Computed values

[PBE+D3(BJ)] trigonal Ti2ZrHfS8 in #156, +1.5% biaxial strain in the (0001) plane: energy relative to the unstrained cell = 3.966 meV/atom, mean in-plane stress, positive in tension = 2.395 GPa
[PBEsol] xenotime YPO4 in I41/amd, +6.75% shear strain between [100] and [001]: lowest optical phonon at the zone centre (negative if imaginary) = 108.3 cm⁻¹
[PBEsol] Ta2AsP in Imm2: longest distance from Ta to its first shell of neighbours = 2.597 Å
[LAK] Sr2ZrSnO6 in I4/m, -1.6% uniaxial strain along [001]: computed band gap = 5.16 eV
[PET-OMat-S (machine-learned potential)] Mn3AlC in Pm-3m: lowest optical phonon at the zone centre (negative if imaginary) = 219.0 cm⁻¹
[PBE] trigonal ZnS in #156 (remark: without LO-TO splitting): top optical phonon = 326 cm-1; vs experiment: ZnS (F-43m): highest zone-centre phonon 276.9 cm⁻¹ (inelastic neutron scattering at room temperature)
[PBE+D3] orthorhombic AlGaNSb in #25: energy of formation = -0.19 eV/atom
[B3LYP] cubic NaI in #221: computed smallest direct gap = 4.164 eV; vs experiment: NaI (Fm-3m): band gap 5.9 eV
[GFN1-xTB (tight binding)] WMoSSe3 in Cm: hole mass (harmonic mean over directions) = 1.407 m_e
[PBEsol] orthorhombic InSc2N3 in #71, +4.5% shear strain between [100] and [010] (remark: without LO-TO splitting): top optical phonon = 547 cm-1
[PBE] monoclinic Ga2ScBN4 in #6: density = 4.856 g/cm³, mean distance to the nearest neighbour = 1.797 Å, lattice constant a = 4.879 Å, lattice constant b = 3.131 Å, lattice constant c = 5.623 Å, β of the conventional cell = 90.06 °
[PBE] WZ AlAs, +4.5% shear strain between [0001] and [11-20]: computed band gap = 1.58 eV; vs experiment: unstrained AlAs (zincblende, F-43m): band gap 2.15 eV (300 K, indirect, excitonic gap, photoluminescence)
[PBE] ScTiN2 in P4/mmm, P4/mmm order with 22% unlike pairs: volume = 10.5 Å³/atom
[PET-OMat-S (machine-learned potential)] cubic Sn8Ge7C in #216: volume = 28.1 Å³/atom
[WC] SnO, sheet (remark: doubtful: it relaxed to a cell whose proportions differ from the given one's by over 8%): ionization energy = 5.27 eV
[PET-OMAD-S+D3(BJ) (machine-learned potential)] cuprite-type Ag2O: volume = 16.9 Å³/atom; vs experiment: volume 17.98 Å³/atom (diffraction)
[PBE] monoclinic Zn3Cd3MgO7 in #8: hole mass (harmonic mean over directions) = 0.271 m_e
[PBE0@PBE] hexagonal LuYO3 in #194, -3.6% uniaxial strain along [0001], other dimensions held: computed band gap = 5.83 eV
[PBEsol] monoclinic GaZn2AgO4 in #10, +2.4% uniaxial strain along [001], other dimensions held: mean distance to the nearest neighbour = 2.028 Å, shortest distance from Ga to its first shell of neighbours = 2.000 Å, longest distance from Ga to its first shell of neighbours = 2.054 Å
[PBEsol] Co2Rh in I4/mcm: density of states within about 0.2 eV of the Fermi level = 1.241 states/eV per atom, spin polarisation near the Fermi level = -36.18 %, largest spin moment on one atom = 1.761 μB
[PBE+D3(BJ)] CdCl2-type NiCl2 (remark: doubtful): mean electron mass = 1.24 m_e
[PW91] Li2NbSbO6 in R3 (remark: doubtful): mean electron mass = 0.84 m_e
[MACE-MPA-0 (machine-learned potential)] ZrTi3V2N6 in Pmm2: energy of formation = -1.48 eV/atom
[CHGNet 0.3.0 (machine-learned potential)] Ti4CN3 in R-3m, +1.5% biaxial strain in the (0001) plane: energy relative to the unstrained cell = 4.250 meV/atom, mean in-plane stress, positive in tension = 4.683 GPa
[r2SCAN] orthorhombic Ge2ZrSiO6 in #25: mean electron mass = 0.39 m_e
[GFN1-xTB (tight binding)] LiZnC12 in P6/mmm: bulk modulus = 117 GPa
[PET-OMat-S (machine-learned potential)] hexagonal VTaSi4 in #180: energy of formation = -0.45 eV/atom
[PBE] Lu5Ni2Bi in I4/mcm: lattice constant a = 7.486 Å, lattice constant c = 13.42 Å
[MACE-MPA-0+D3(BJ) (machine-learned potential)] trigonal ordered Sn0.5Si0.5O2 in #164: elastic constant C44 = 1.39 GPa, Poisson's ratio (Hill average) = 0.440
[MS2] SnHfSe2Te2, two-dimensional structure, +1% biaxial strain in its plane: density of states within about 0.2 eV of the Fermi level = 0.245 states/eV per atom
[PBE] ZrNb7N8 in Pmmm (remark: doubtful: it includes the strain energy of another functional's geometry): energy of formation = -1.26 eV/atom
[PBEsol] hexagonal VNbTaN3 in #174, -4.5% biaxial strain in the (0001) plane, other dimensions held: computed band gap = 0.00 eV